First-principles data

According to r²SCAN, BaTi2As2O [P4/mmm, No. 123] has a volume per atom of 20.2 Å^3/atom. According to HSE, ferberite (FeWO4) [P2/c, No. 13] has a volume per atom of 11.2 Å^3/atom. Experiment gives it a volume of 11.31 Å³/atom (diffraction). At the r2SCAN+rVV10 level, Sc5As2Te [Pnma, No. 62] shows a volume per atom of 20.8 Å^3/atom. At the r²SCAN level, AgCuI2 [I-42d, No. 122] shows a volume per atom of 31.2 Å^3/atom. According to B3LYP, Ba7NiTa16O48 [Cm, No. 8] has a volume per atom of 15.9 Å^3/atom. At the r2SCAN+U+rVV10 level, popovite (Cu5O2(AsO4)2) shows a volume per atom of 11.3 Å^3/atom. At the HSE level, Ca14HgCdO16 [P4/mmm, No. 123] shows a volume per atom of 13.8 Å^3/atom. According to r²SCAN, YAlC [Cmcm] has a volume per atom of 17.9 Å^3/atom. At the r2SCAN+rVV10 level, orthorhombic perovskite TbCoO3 shows a volume per atom of 10.2 Å^3/atom. When it is measured, the volume is 10.42 Å³/atom (diffraction). At the r²SCAN level, Y3Zn3Al2 [Cmcm] shows a volume per atom of 21.2 Å^3/atom. At the r2SCAN+rVV10 level, Cs3Te2S [P31m, No. 157] shows a volume per atom of 47.3 Å^3/atom. At the HSE level, perovskite YGaO3 [Pnma] shows a volume per atom of 10.9 Å^3/atom. At the r2SCAN+rVV10 level, NaYSe2 [R-3m, No. 166] shows a volume per atom of 25.1 Å^3/atom. At the r²SCAN level, TiIrGe [Pnma, No. 62] (non-spin-polarized) shows a volume per atom of 15.2 Å^3/atom. According to r2SCAN+U, β-BaV2(P2O7)2 has a volume per atom of 13.6 Å^3/atom. As measured, BaV2(P2O7)2 (C2/c) has a volume of 12.52 Å³/atom (diffraction). According to HSE, Ga4SnO8 [C2/m] has a volume per atom of 11.6 Å^3/atom. At the r²SCAN level, TiMnIr2 [P4/mmm] shows a volume per atom of 14.3 Å^3/atom. At the r2SCAN+rVV10 level, Sr2ThO4 [Pbam, No. 55] (non-spin-polarized) shows a volume per atom of 16.8 Å^3/atom. According to r²SCAN, LiCaBi [Pnma, No. 62] has a volume per atom of 26.0 Å^3/atom. According to GGA-PBEsol, LaMnSi [P4/nmm, No. 129] has a volume per atom of 19.7 Å^3/atom. At the r²SCAN level, SrRh4Sb12 [Im-3, No. 204] shows a volume per atom of 24.4 Å^3/atom. At the r²SCAN level, CoP3 [Im-3] shows a volume per atom of 14.2 Å^3/atom. Experiment gives it a volume of 14.33 Å³/atom (diffraction). At the r²SCAN level, CuMg31O32 [P4/mmm, No. 123] shows a volume per atom of 9.3 Å^3/atom. At the r²SCAN level, ThPtGa3 [I4mm, No. 107] shows a volume per atom of 19.4 Å^3/atom.